1. ZnBe₂F₆ (space group C2): r2SCAN, of the electrons alone refractive index 1.372, birefringence 0.006
2. hexagonal Pd₂Ge (space group P-62m): r2SCAN share of sunlight that a flat surface absorbs 43 %, plasmonic quality −ε1/ε2 at 633 nm 0.00, reflectance at 633 nm 54 %, transmittance of daylight through a film 10 nm thick 18 %, contrast of the reflectance between polarisations at 633 nm 1 points
3. Cu₂Al₃TaS₈ (space group R-3m): r2SCAN net magnetic moment 0.00 μB/atom
4. Zn₃Be₂Te₅ (space group C2): HSE06 volume 26.1 Å³/atom
5. CaYN₃ (space group Cm): r2SCAN density 4.16 g/cm³, energy above competing phases 99 meV/atom, cohesive energy 5.19 eV/atom
6. GaTeI (space group Pnnm): r2SCAN field gradient Vzz at I 61.80 10²¹ V/m², asymmetry η of the gradient at I 0.09, frequency of ¹²⁷I's highest NQR line 307.9 MHz
7. TaNbNF₇ (space group Ima2): r2SCAN+D4 calculated band gap 2.57 eV
8. aluminum hydride (AlH₃) (space group Pm-3m): HSE06 calculated band gap 1.85 eV; vs measured: AlH3 (R-3c): optical gap 3.72 eV (powder, UV-vis diffuse reflectance absorption edge)
9. Th₂CSb (space group R-3m): r2SCAN width of the hyperbolic range of photon energy 0.27 eV, chroma C* 13, lightness L* 68, redness a* 13, yellowness b* 3, least plasma energy over polarisations 1.36 eV
10. BaCdC₈ (space group Pmmm): r2SCAN volume 12.6 Å³/atom
11. NbSiP (space group P4/nmm): PBEsol rise of pressure for each kelvin at fixed volume and 300 K by PBEsol 3.47 MPa/K
12. KSrCu₂P₂ (space group P-3m1): PBEsol resistivity at 300 K of a square wire 8 nm wide 20.8 μΩ cm
13. Na2ZnI4 (space group I-42m): r2SCAN+rVV10 volume 42.3 Å³/atom
14. CrSI (space group F-43m): r2SCAN+rVV10 largest atomic moment 2.83 μB, magnetisation 0.46 T, lead of parallel spins over the best other order 5 meV per magnetic atom
15. Mg₂H₂Se (space group P-3m1): a calculation of effective masses (r2SCAN on HSE06's structure, without spin-orbit coupling) mean hole mass in r2SCAN 0.52 mₑ, density-of-states mass of the electrons 1.26 mₑ, electron mass in the lightest direction 0.29 mₑ, electron mass in the heaviest direction 0.52 mₑ, electrons' distance to the next band at their edge 2.02 eV, density-of-states mass of the holes 0.51 mₑ
16. rock-salt SnS (space group Fm-3m): r2SCAN+rVV10 density 5.19 g/cm³, energy above competing phases 90 meV/atom, cohesive energy 3.70 eV/atom, states at Fermi level 0.01 per eV per atom; vs measured: SnS (Pnma): density 5.08 g/cm³ (288 to 298 K), cohesive energy 682 kJ/mol, or 3.53 eV per atom (heats of formation)